DFT results

We ran PBE on AlB2-type ScB2 ([11-20]–[0001] shear strain: +3%) and found that its density of states within about 0.2 eV of the Fermi level is 0.304 states/eV per atom and its mean Fermi velocity is 6.019 10⁵ m/s.
We ran PET-OMat-S (machine-learned potential) on TiWN (P3m1, trigonal) (remark: without LO-TO splitting) and found that its top optical phonon is 563 cm-1.
When geikielite (MgTiO3) (2.5 GPa) is calculated with PBEsol, the lattice constant a is 5.031 Å, the lattice constant c is 13.77 Å, the density is 3.968 g/cm³, the mean distance to the nearest neighbour is 1.895 Å, the shortest distance from Ti to its first shell of neighbours is 1.861 Å and the longest distance from Ti to its first shell of neighbours is 2.086 Å. As measured, MgTiO3 (R-3) at ambient pressure has a density of 3.85 g/cm³. As measured, MgTiO3 (ilmenite, R-3) at ambient pressure has a = 5.053, c = 13.89 Å (powder).
We ran PBE on cubic TiAl3 and found that its computed band gap is 0.0 eV. As measured, TiAl3 (phase not stated) has a band gap of 0 eV (metallic, no gap).
When PtAu (P4/mmm, tetragonal) is calculated with PBE, the bulk modulus is 194 GPa.
When TiMoN (R3m, rhombohedral) is calculated with MACE-MPA-0 (machine-learned potential), the lowest optical phonon at the zone centre (negative if imaginary) is 129.5 cm⁻¹.
When TiMoHfC (P6_3mc, hexagonal) is calculated with MACE-MPA-0 (machine-learned potential), the energy of formation is -0.3 eV/atom.
When SnAs (I4mm, tetragonal) is calculated with PBEsol, the resistivity from phonons at 300 K (in the basal plane) is 6.976 μΩ cm, the resistivity from phonons at 300 K (along c) is 44.89 μΩ cm, the electron-phonon coupling constant λ is 0.407 and the electrons' mean free path at 300 K is 12.99 nm. Measurements on SnAs (Fm-3m) find a resistivity of 50 μΩ cm (298 K) and an electron–phonon coupling constant of 0.66 (single crystal, by McMillan's formula, inverted McMillan equation from Tc and calorimetric Debye temperature).
When VSe (P6_3/mmc, hexagonal) (cell parameters taken from NiSe) is calculated with r2SCAN, the density of states within about 0.2 eV of the Fermi level is 0.316 states/eV per atom, the mean Fermi velocity is 4.806 10⁵ m/s, the spin polarisation near the Fermi level is 29.36 % and the largest spin moment on one atom is 1.850 μB.
When zircon-type LuPO4 (I4_1/amd, tetragonal) (6 GPa) is calculated with PBE, the volume is 11 Å³/atom. When LuPO4 (I41/amd) at ambient pressure is measured, the volume is 11.45 Å³/atom (diffraction).
We ran PBE+rVV10L on MoTaW2 (P4/mmm, tetragonal) and found that its density of states within about 0.2 eV of the Fermi level is 0.382 states/eV per atom and its mean Fermi velocity is 7.662 10⁵ m/s.
When PtCuAl2 (P2/m, monoclinic) is calculated with EAM (force field) (remark: doubtful: it relaxed to a cell whose proportions differ from the given one's by over 8%), the shear modulus (Hill average) is 48.42 GPa, the Young's modulus (Hill average) is 130.7 GPa, the Poisson's ratio (Hill average) is 0.349, the longitudinal speed of sound in a polycrystal is 4.802 km/s, the transverse speed of sound in a polycrystal is 2.312 km/s and the elastic Debye temperature is 318.6 K.